Compound  Space group  Case  Method  Theoretical band gap [eV]  experiment
K2InBiI6  Fm-3m  at 1.5 GPa  PBEsol  0.0  -
ScIn2GaN4  P3m1  +2.4% biaxial strain in the (0001) plane, other dimensions held  GLLB-SC  1.5  -
rutile SnO2  P42/mnm  at 4.5 GPa  RPBE+U  0.8  SnO2 (rutile, P42/mnm) at ambient pressure: band gap 3.8 eV (powder, UV-vis-NIR diffuse reflectance)
AgP2  P21/c  +2% biaxial strain in the (001) plane  HSE06@PBE  1.0  -
tetragonal ordered Zr0.5Hf0.5S2  P-4m2  -  optB88-vdW  0.7  -
orthorhombic LiHTe  Pmc21  -  PBE  2.1  -
orthorhombic tantalum tungsten carbide Ta2WC3  Cmcm  -  PBEsol  0.0  -
wurtzite InP  P63mc  -  PBEsol  0.5  InP (P63mc): band gap 1.42 eV (nanostructure, 300 K, photoluminescence)
monoclinic tungsten molybdenum carbide WMo6C7  Cm  +1% biaxial strain in the (100) plane  revPBE  0.0  -
cubic RbPbBr3  Pm-3m  -  LDA  1.4  -
trigonal GeSc4Te7  P-3m1  +0.8% biaxial strain in the (0001) plane  HSEsol  1.1  -
trigonal BAlAsSb  P3m1  -  HSE06  1.2  -